At the AM05 level, AlCo3Y2 in R-3m, no. 166 shows a volume of 15.4 Å³/atom. According to MEAM (force field), L12 MnNi3 in Pm-3m (+1.6% biaxial strain in the (001) plane) has a volume of 11.4 Å³/atom. Measurements on unstrained MnNi3 (Pm-3m) find a volume of 11.60 Å³/atom (diffraction). According to r²SCAN, CdO2Pb in Pnma, no. 62 (at a pressure of 8 GPa) has a volume of 14.9 Å³/atom. At the HSE06 level, AlScZn4 in F-43m, no. 216 shows a volume of 16.5 Å³/atom. According to optB86b-vdW, NaMgBiO4 in I-4 (at 20 GPa) has a volume of 11.2 Å³/atom. According to PET-OMat-S (machine-learned potential), CrMo3TaZr in R3m, no. 160 has a volume of 16.9 Å³/atom. At the r²SCAN level, ordered Ga0.2Al0.8P in R3m, no. 160 shows a volume of 20.5 Å³/atom. According to PBEsol, AuCuSi2Y in I-4m2, no. 119 has a volume of 16.6 Å³/atom.